Q: What does TASK give for the (11-20) face of RbBrF6 (rubidium hexafluoridobromate(V)) (R-3m) (slab thickness = 11.7 Å)?
A: The calculated lowest direct band-gap energy E_dir is 4.665 eV.

Task: estimate the HSEsol result for a (001)-oriented AgBS2 surface (C2/c) (slab thickness = 6.9 Å).
Answer: calculated lowest direct band-gap energy E_dir 3.169 eV

Task: estimate the GGA-PBEsol result for a (010)-oriented MgCd2Hg2Te5 surface (Imm2) (slab thickness = 9.2 Å).
Answer: calculated lowest direct band-gap energy E_dir 1.128 eV

Task: estimate the HSE06 hybrid DFT result for a (010)-oriented ordered Mg0.25Zn0.75O surface (P21/m) (slab thickness = 7.5 Å).
Answer: calculated lowest direct band-gap energy E_dir 1.881 eV
Measurements on Mg0.25Zn0.75O (alloy, P63mc) find a band gap of 3.83 eV (film, optical absorption).

Q: What does HSE12s give for the (100) face of GaP (gallium monophosphide) (P42/mnm) (slab thickness = 13.3 Å)?
A: The calculated lowest direct band-gap energy E_dir is 2.247 eV.
In the lab, bulk GaP (zincblende, F-43m) shows a smallest direct gap of 2.78 eV (300 K).

Task: estimate the HSE06 hybrid DFT result for a (010)-oriented Pb6S2SeTe3 surface (C2/m) (slab thickness = 6.6 Å).
Answer: calculated lowest direct band-gap energy E_dir 0.511 eV

Q: What does HSEsol give for a (10-10)-oriented KRhSe2 surface (P-3m1) (slab thickness = 9.9 Å)?
A: The calculated lowest direct band-gap energy E_dir is 1.176 eV.

Task: estimate the HISS result for Al4PAsSb2 (P3m1).
Answer: calculated lowest direct band-gap energy E_dir 1.314 eV and harmonic mean of the directional hole effective masses 0.282 m₀

Task: estimate the rev-vdW-DF2 result for an atomically thin sheet of ZnPS3 (R-3) (layer count 4).
Answer: calculated lowest direct band-gap energy E_dir 2.500 eV

Q: What does HSE06 hybrid DFT give for a (010)-oriented FrCuAs surface (C2/m) (slab thickness = 6.2 Å)?
A: The calculated lowest direct band-gap energy E_dir is 0.504 eV.

Q: What does HSE06 hybrid DFT give for the (11-20) face of AgGaTe2 (silver gallium ditelluride) (R3m) (slab thickness = 6.7 Å)?
A: The calculated lowest direct band-gap energy E_dir is 1.082 eV.
As measured, bulk AgGaTe2 (chalcopyrite, I-42d) has a band gap of 1.32 eV (300 K).

Q: What does HSE06 hybrid DFT give for a (11-20)-oriented Sr2Au2PAs surface (P-6m2) (slab thickness = 6.6 Å)?
A: The calculated lowest direct band-gap energy E_dir is 0.436 eV.

Task: estimate the HSEsol result for a (10-10)-oriented Rb2NaRhCl6 surface (P-3m1) (slab thickness = 12.0 Å).
Answer: calculated lowest direct band-gap energy E_dir 3.609 eV

Task: estimate the HSE06 hybrid DFT result for the (100) face of BaCrO4 (barium chromate(VI)) (I41/amd) (slab thickness = 11.7 Å).
Answer: calculated lowest direct band-gap energy E_dir 4.171 eV
Experiment gives bulk BaCrO4 (Pnma) an optical gap of 2.63 eV (at an unstated temperature).

Task: estimate the HISS result for the (11-20) surface of Sn2GeSe3 (P3m1) (4.1 Å film).
Answer: calculated lowest direct band-gap energy E_dir 2.067 eV

Q: What does HSE06 hybrid DFT give for BaPdO3 (C2/m)?
A: The calculated lowest direct band-gap energy E_dir is 3.543 eV.